Calculated properties

r²SCAN predicts that Th3WN6 [R-3m] has a volume of 15 Å³ per atom.

r²SCAN gives CaRuSi [P4/nmm] a volume of 20 Å³ per atom.

r²SCAN predicts that KCaH3 [Pnma] has a volume of 18 Å³ per atom.

r²SCAN predicts that CsPb5F11 [Cm] has a volume of 19 Å³ per atom.

r2SCAN+rVV10 predicts that AgH [F-43m] has a volume of 11 Å³ per atom.

PBEsol predicts that scheelite-type CaZnF4 has a volume of 13 Å³ per atom. Measurements on CaZnF4 (I41/a) find a volume of 13.00 Å³/atom (diffraction).

PBE predicts that RbRhPtPb2 [I-4m2] has a volume of 29 Å³ per atom.

r²SCAN predicts that SrSiN2 [P21/c] has a volume of 14 Å³ per atom. When it is measured, the volume is 13.71 Å³/atom (150 K, diffraction).

r²SCAN gives Ca3In2O6 [C2] a volume of 14 Å³ per atom.

r²SCAN predicts that perovskite sodium magnesium hydride has a volume of 11 Å³ per atom. Experimentally, it has a volume of 11.39 Å³/atom (diffraction).

r²SCAN predicts that Zn3S2Cl2 [Cm] has a volume of 23 Å³ per atom.

r²SCAN predicts that Ti4AlGe7 [I-4m2] has a volume of 16 Å³ per atom.